DFT results

Within r2SCAN meta-GGA, Sr3CaMn2O8 (P4mm) is found to have a formation energy of -2.8 eV per atom.

MgRb2SnTe4 (I-42m, tetragonal) (gap: HSE06, wavelength: 589, thickness: 500) was studied in r2SCAN with independent particles and HSE06's gap, where its spread of the onset of absorption between polarisations equals 0.06 eV, its absorption coefficient at 589 nm equals 0.01 per μm, its limiting solar efficiency of a film 500 nm thick equals 10.0 % and its electronic permittivity by independent particles equals 5.93.

Within r2SCAN meta-GGA, Ti3SnC4 (Pm-3m) is found to have a formation energy of -0.2 eV per atom.

Within r2SCAN meta-GGA, D0a Cu3Ti is found to have an energy of the cheapest swap of two unlike atoms of 1.15 eV.

Within DFT-LDA, C6NbZr5 (C2/m, monoclinic) is found to have a magnetic moment of 0.0 μB per atom.

D019 GaTi3 was studied in r2SCAN+rVV10, where its bulk modulus equals 128 GPa.

Within r2SCAN meta-GGA, the GaHTi3 (211) surface (Pm-3m, cubic) is found to have a surface energy of 2.1 J/m².

Bi8NbO48Sr16Y7 (P1, triclinic) was studied in r2SCANh, where its density equals 6.42 g/cm³ and its energy above competing phases equals 27 meV/atom.

Within r2SCAN+rVV10, the (311) surface of Ca6HfO8 (Fm-3m) (remark: may be polar) is found to have a surface energy of 1.6 J/m².

Within r2SCAN+rVV10, CuK5Sb2 (R-3m, rhombohedral) is found to have a bulk modulus of 18 GPa.

Cu2LiO2 (Pnma, orthorhombic) was studied in r2SCAN, with faces that a learned potential relaxed and DFT didn't, where its formation energy of a 5 nm particle, from slabs that a learned potential relaxed and DFT didn't equals -1.039 eV per atom.

quartz-type BPO4 (P3121) was studied in r2SCAN+rVV10, where its volume equals 9 Å³ per atom. In the lab, BPO4 (P3121) shows a volume of 9.48 Å³/atom (diffraction).

Within HSE06 hybrid DFT, MgNb2O4 (Pbcm, orthorhombic) is found to have a theoretical band gap of 2.0 eV.

Within r2SCAN+U, the neutral V_Cr defect in Cr4Cu3LaO12 (Im-3, cubic) is found to have a change of the net moment by a vacancy of 0.00 μB.

Within r2SCAN meta-GGA, GeTi2 (I4/mmm, tetragonal) is found to have a mean surface energy of the equilibrium shape of 1.782 J/m², a share of the equilibrium shape on its main form of face of 43 %, a flatness of the equilibrium shape of 1.06, an elongation of the equilibrium shape of 1, a sphericity of the equilibrium shape of 0.93 and a formation energy of a 5 nm particle of -0.412 eV per atom.

Within DFT (PBEsol), La3Ni2Sn3 (Cmcm, orthorhombic) is found to have a bulk modulus of 74 GPa.

Within DFT (PBEsol), the (10-11) surface of Ti5Si3C (P63/mcm) is found to have a surface energy of 2.5 J/m².

BiBr2F (Immm) was studied in r2SCAN+D4, where its magnetic moment equals 0.0 μB per atom.

the Heusler AlCu2Hf (100) surface was studied in r2SCAN meta-GGA, where its surface energy equals 2.1 J/m².

Within r2SCAN+rVV10, the Sb4SeY5 (010) surface (Immm, orthorhombic) is found to have a work function of 3.6 eV.

Hg15Cd16WO16Se16 (P1) was studied in r2SCAN meta-GGA (remark: the magnetic order is undecided), where its largest atomic moment equals 0.56 μB, its magnetisation equals 0.02 T and its size of the spin polarisation at Fermi level equals 14 %.

Dy4HgSe2 (I4/mmm) was studied in r2SCAN+rVV10, where its volume equals 26 Å³ per atom.

Within r2SCAN+rVV10, BrCl4Nb (P-1, triclinic) is found to have a density of 3.23 g/cm³, an energy above competing phases of 5 meV/atom and a cohesive energy of 3.68 eV/atom.

Within spin-polarised G0W0@r2SCAN+U, Al2O5V (Cmcm, orthorhombic) (start: r²SCAN+U) is found to have a margin from the conduction edge up to the lowest empty d level by G0W0 from r2SCAN+U of 0.00 eV.

Ba5Sn3 (I4/mcm, tetragonal) was studied in r2SCAN, harmonic, where its lowest optical phonon at Γ (negative if imaginary) by r2SCAN equals -9 cm⁻¹, its highest phonon at Γ without the LO shift by r2SCAN equals 152 cm⁻¹, its lowest phonon among the waves that double the cell (negative if imaginary) by r2SCAN equals -24 cm⁻¹, its most imaginary phonon (negative, or 0 if there is none) by r2SCAN equals -24 cm⁻¹ and its top of the phonon spectrum by r2SCAN equals 153 cm⁻¹.

Within r2SCAN+rVV10, the (010) surface of P4S4 (P21/c) is found to have a surface energy of 0.2 J/m².

MnP-type GeNi was studied in DFT (PBEsol), where its formation energy equals -0.4 eV per atom.

Within r2SCAN+rVV10, the Al3Ge2RhSc3 (10-10) surface (P-62m, hexagonal) is found to have a work function of 3.5 eV.

Ca7Mo8O32Zn (P1, triclinic) was studied in r2SCAN meta-GGA, where its shear modulus equals 36 GPa and its Young's modulus equals 93 GPa.

Cd3In2Se6 (R3) was studied in r2SCAN+rVV10, where its binding energy of a hydrogen-like donor equals 20.5 meV, its orbital radius of a hydrogen-like donor equals 35.3 Å and its static permittivity that screens a point charge equals 9.9.

CoGe2Mg (Cmcm, orthorhombic) was studied in r2SCAN meta-GGA, where its formation energy equals -0.1 eV per atom.

Within r2SCAN meta-GGA, interstitial Cl in Ni3Si2 (Cmcm) is found to have a volume that one added Cl atom takes up of 21.5 Å³ and a change of the cell's net moment with one Cl atom added of 0.00 μB.